First-principles data

Task: estimate the r2SCAN result for ordered Hg0.2Zn0.8Te (space group R3m, rhombohedral) (under uniaxial strain of +2% in the [0001] direction).
Answer: length of lattice vector a 4.361 Å, lattice constant c 54.97 Å, volumetric mass density 6.053 g cm⁻³, avg. NN distance r_NN 2.682 Å, smallest first-neighbour distance of tellurium 2.659 Å and longest Te bond length in the first coordination shell 2.826 Å

Task: estimate the r2SCAN result for Np (space group P4/nmm, tetragonal).
Answer: length of lattice vector a 4.570 Å, lattice constant c 3.475 Å, volumetric mass density 21.69 g cm⁻³, avg. NN distance r_NN 2.523 Å, smallest first-neighbour distance of neptunium 2.523 Å and longest Np bond length in the first coordination shell 2.523 Å
Experimentally, it has a = 4.9, c = 3.39 Å (β (Ad), form stable at 278-540 C) and a density of 19.36 g/cm³ (β, high-temperature phase).

Task: estimate the r2SCAN result for Cu2SrO2 (space group I4_1/amd, tetragonal).
Answer: length of lattice vector a 5.458 Å, lattice constant c 9.843 Å, volumetric mass density 5.589 g cm⁻³ and avg. NN distance r_NN 1.964 Å
As measured, Cu2SrO2 (I41/amd) has a = 5.48, c = 9.82 Å and a density of 5.54 g/cm³ (single crystal, X-ray density, X-ray diffraction).

Task: estimate the HSE06+D3 result for C12H8AgN5O3 (space group C2, monoclinic).
Answer: length of lattice vector a 27.04 Å, unit-cell edge length b 6.448 Å, lattice constant c 3.735 Å, volumetric mass density 1.932 g cm⁻³, avg. NN distance r_NN 1.193 Å and interaxial angle β in the conventional cell 93.36 degrees

Q: What does PBEsol give for B1 RbF?
A: The length of lattice vector a is 5.607 Å, the volumetric mass density is 3.937 g cm⁻³, the avg. NN distance r_NN is 2.803 Å, the smallest first-neighbour distance of fluorine is 2.803 Å and the longest F bond length in the first coordination shell is 2.803 Å.
As measured, RbF (Fm-3m) has a = 5.63 Å (NaCl structure, x-ray diffraction) and a density of 3.844 g/cm³ (NaCl structure, 298 K, X-ray density, X-ray diffraction).

Task: estimate the r2SCAN result for MgBeSnPbP4 (space group I-4).
Answer: length of lattice vector a 5.630 Å, lattice constant c 11.56 Å, volumetric mass density 4.380 g cm⁻³ and avg. NN distance r_NN 2.343 Å

Task: estimate the HSE06+D3 result for C28H12F4N4O2S2 (space group P-1, triclinic) (under 1 GPa).
Answer: length of lattice vector a 6.849 Å, unit-cell edge length b 7.757 Å, lattice constant c 11.43 Å, volumetric mass density 1.739 g cm⁻³, avg. NN distance r_NN 1.235 Å and smallest first-neighbour distance of fluorine 1.326 Å
Experimentally, C28H12F4N4O2S2 (P-1) has a = 7.971, b = 11.72, c = 7.066 Å (single crystal, 298 K, single-crystal X-ray diffraction, on the paper's own axes).

Task: estimate the r2SCAN result for NbNiSi3 (space group Cmmm) (-0.8% uniaxial strain along [001]).
Answer: length of lattice vector a 3.833 Å, unit-cell edge length b 20.25 Å, lattice constant c 3.654 Å, volumetric mass density 5.524 g cm⁻³, avg. NN distance r_NN 2.275 Å and smallest first-neighbour distance of niobium 2.706 Å

Task: estimate the r2SCAN result for zinc-blende GaSb (space group F-43m, cubic).
Answer: length of lattice vector a 6.133 Å, volumetric mass density 5.514 g cm⁻³, avg. NN distance r_NN 2.656 Å, smallest first-neighbour distance of gallium 2.656 Å and longest Ga bond length in the first coordination shell 2.656 Å
In the lab, it shows a = 6.095 Å (sphalerite, 298 K) and a density of 5.62 g/cm³ (zincblende).

Q: What does r2SCAN give for CuSnSb (space group F-43m)?
A: The length of lattice vector a is 6.516 Å, the volumetric mass density is 7.298 g cm⁻³ and the avg. NN distance r_NN is 2.822 Å.

Q: What does HSE06+D3 give for WS2 (space group P-6m2, hexagonal) (under 1 GPa)?
A: The length of lattice vector a is 3.135 Å, the lattice constant c is 18.98 Å, the volumetric mass density is 7.646 g cm⁻³, the avg. NN distance r_NN is 2.388 Å, the smallest first-neighbour distance of tungsten is 2.388 Å and the longest W bond length in the first coordination shell is 2.388 Å.
Measurements on WS2 (tungstenite, hexagonal, P63/mmc) at ambient pressure find a density of 7.5 g/cm³ (283 K).

Task: estimate the r2SCAN result for Hg4CdSeTe4 (space group Imm2, orthorhombic) (biaxial ε_∥ = -2%, (001) plane).
Answer: length of lattice vector a 4.501 Å, unit-cell edge length b 22.48 Å, lattice constant c 6.655 Å, volumetric mass density 7.416 g cm⁻³, avg. NN distance r_NN 2.760 Å and smallest first-neighbour distance of cadmium 2.680 Å